Na2TaNbO6 (R-3, no. 148) was studied in MACE-MPA-0+D3(BJ) (machine-learned potential), where its stiffness matrix element C11 equals 264.3 GPa, its stiffness matrix element C12 equals 84.56 GPa, its stiffness matrix element C13 equals 87.12 GPa, its stiffness matrix element C33 equals 235.1 GPa and its stiffness matrix element C44 equals -0.18 GPa.

delta-zirconium dihydride (Fm-3m, no. 225) was studied in DFT (r2SCAN) (remark: doubtful: the cell is unstable against strain in DFT), where its stiffness matrix element C11 equals 102.0 GPa, its stiffness matrix element C12 equals 158.8 GPa and its stiffness matrix element C44 equals -16.44 GPa.

MgAlSi (P4/nmm, no. 129) (constrained to the NaAlSi lattice) was studied in SevenNet-l3i5 (machine-learned potential), where its stiffness matrix element C11 equals 37.08 GPa, its stiffness matrix element C12 equals 19.22 GPa, its stiffness matrix element C13 equals 30.08 GPa, its stiffness matrix element C33 equals 49.67 GPa and its stiffness matrix element C44 equals -1.71 GPa.

RuCu2 (Fm-3m) was studied in PET-OMat-S (machine-learned potential), where its stiffness matrix element C11 equals 112.9 GPa, its stiffness matrix element C12 equals 125.9 GPa and its stiffness matrix element C44 equals -12.67 GPa.

Within PET-OMat-S (machine-learned potential), barium zirconium sulfide (P63/mmc, no. 194) is found to have a stiffness matrix element C11 of 74.13 GPa, a stiffness matrix element C12 of 31.11 GPa, a stiffness matrix element C13 of 13.32 GPa, a stiffness matrix element C33 of 93.87 GPa and a stiffness matrix element C44 of -9.65 GPa.

rock-salt silver fluoride was studied in PET-OMAD-S (machine-learned potential), where its stiffness matrix element C11 equals 90.82 GPa, its stiffness matrix element C12 equals 64.61 GPa and its stiffness matrix element C44 equals -4.92 GPa.

Within CHGNet 0.3.0 (machine-learned potential), Pt2MnGa (Fm-3m, no. 225) (constrained to the Co2MnGa lattice) is found to have a stiffness matrix element C11 of 476.4 GPa, a stiffness matrix element C12 of 605.0 GPa and a stiffness matrix element C44 of 206.0 GPa.

Within DFT-PBE, titanium disilicide (Fm-3m, no. 225) (remark: doubtful: the cell is unstable against strain in DFT) is found to have a stiffness matrix element C11 of 2.40 GPa, a stiffness matrix element C12 of 131.2 GPa and a stiffness matrix element C44 of -37.68 GPa.

CaLa4HgSe8 (I-4) was studied in PET-OMat-S (machine-learned potential), where its stiffness matrix element C11 equals 49.99 GPa, its stiffness matrix element C12 equals 73.29 GPa, its stiffness matrix element C13 equals 27.73 GPa, its stiffness matrix element C33 equals 89.95 GPa and its stiffness matrix element C44 equals 18.93 GPa.

Within PET-MAD-S 1.6 (machine-learned potential), Ag2FBr (P4/mmm, no. 123) is found to have a stiffness matrix element C11 of 54.29 GPa, a stiffness matrix element C12 of 48.84 GPa, a stiffness matrix element C13 of 35.06 GPa, a stiffness matrix element C33 of 111.8 GPa and a stiffness matrix element C44 of -1.58 GPa.

TiGe (F-43m, no. 216) was studied in PET-OMAD-S (machine-learned potential) (remark: doubtful: the cell is unstable against strain in DFT), where its stiffness matrix element C11 equals 53.91 GPa, its stiffness matrix element C12 equals 67.11 GPa and its stiffness matrix element C44 equals -15.48 GPa.

bcc hafnium was studied in PET-MAD-S 1.6 (machine-learned potential) (remark: doubtful: the cell is unstable against strain in DFT), where its stiffness matrix element C11 equals 30.06 GPa, its stiffness matrix element C12 equals 110.8 GPa and its stiffness matrix element C44 equals 63.56 GPa.

Al2TeSe (R3m, no. 160) was studied in PET-OMAD-S+D3(BJ) (machine-learned potential), where its stiffness matrix element C11 equals 75.47 GPa, its stiffness matrix element C12 equals 28.70 GPa, its stiffness matrix element C13 equals 17.63 GPa, its stiffness matrix element C33 equals 52.35 GPa and its stiffness matrix element C44 equals 0.78 GPa.

Within MACE-MPA-0 (machine-learned potential), Pt4Na7Sb (R3, no. 146) is found to have a stiffness matrix element C11 of 25.80 GPa, a stiffness matrix element C12 of 18.63 GPa, a stiffness matrix element C13 of 16.59 GPa, a stiffness matrix element C33 of 43.09 GPa and a stiffness matrix element C44 of 1.22 GPa.

Within MEAM (force field), Ti (Im-3m) (remark: doubtful: the cell is unstable against strain in DFT) is found to have a stiffness matrix element C11 of 108.2 GPa, a stiffness matrix element C12 of 109.9 GPa and a stiffness matrix element C44 of 62.08 GPa.

Within MACE-MPA-0 (machine-learned potential), Zn2SnSiO6 (R3) is found to have a stiffness matrix element C11 of 287.8 GPa, a stiffness matrix element C12 of 123.8 GPa, a stiffness matrix element C13 of 51.73 GPa, a stiffness matrix element C33 of 187.1 GPa and a stiffness matrix element C44 of 4.69 GPa.

cesium-I was studied in PET-OMAD-S (machine-learned potential), where its stiffness matrix element C11 equals -9.16 GPa, its stiffness matrix element C12 equals 8.84 GPa and its stiffness matrix element C44 equals -9.64 GPa. As measured, it has a C11 of 2.47 GPa (bcc, single crystal, 78 K), a C12 of 2.06 GPa (cubic, single crystal, 78 K) and a C44 of 1.48 GPa (bcc, single crystal, 78 K).

tin(II) bromide (P-3m1, no. 164) (constrained to the NiBr2 lattice) was studied in rev-vdW-DF2, where its stiffness matrix element C11 equals 105.8 GPa, its stiffness matrix element C12 equals 52.89 GPa, its stiffness matrix element C13 equals 97.40 GPa, its stiffness matrix element C33 equals 166.8 GPa and its stiffness matrix element C44 equals 60.51 GPa.

Within PET-OMAD-S (machine-learned potential), GePbCSn (P3m1, no. 156) is found to have a stiffness matrix element C11 of 107.3 GPa, a stiffness matrix element C12 of 46.47 GPa, a stiffness matrix element C13 of 47.50 GPa, a stiffness matrix element C33 of 77.15 GPa and a stiffness matrix element C44 of -0.93 GPa.

B2 RuNb (Pm-3m) was studied in DFT (LDA) (remark: doubtful: the cell is unstable against strain in DFT), where its stiffness matrix element C11 equals 167.1 GPa, its stiffness matrix element C12 equals 318.0 GPa and its stiffness matrix element C44 equals 75.90 GPa.

Within DFT-PBE, rock-salt indium nitride (constrained to the HfN lattice) (remark: doubtful) is found to have a stiffness matrix element C11 of 414.2 GPa, a ν_VRH of 0.281 and a polycrystalline longitudinal sound velocity of 6.809 km/s.

Within DFT-PBE, rock-salt hafnium nitride (Fm-3m, no. 225) is found to have a stiffness matrix element C11 of 469.6 GPa, a stiffness matrix element C12 of 234.6 GPa, a stiffness matrix element C13 of 111.3 GPa, a stiffness matrix element C33 of 599.8 GPa and a stiffness matrix element C44 of 108.9 GPa. Measurements on it find a C11 of 679 GPa (295 K, neutron scattering), a C12 of 119 GPa (295 K, neutron scattering) and a C44 of 150 GPa (rock salt).

Within PET-MAD-S 1.6 (machine-learned potential), Li6GeWS8 (P-42m, no. 111) is found to have a stiffness matrix element C11 of 25.32 GPa, a stiffness matrix element C12 of 2.77 GPa, a stiffness matrix element C13 of 2.55 GPa, a stiffness matrix element C33 of 25.32 GPa and a stiffness matrix element C44 of 1.97 GPa.

Within DFT-PBEsol, scandium nitride (P63mc, no. 186) (constrained to the GaN lattice) is found to have a stiffness matrix element C11 of 345.9 GPa, a stiffness matrix element C12 of 308.5 GPa, a stiffness matrix element C13 of 322.0 GPa, a stiffness matrix element C33 of 251.1 GPa and a stiffness matrix element C44 of 29.32 GPa.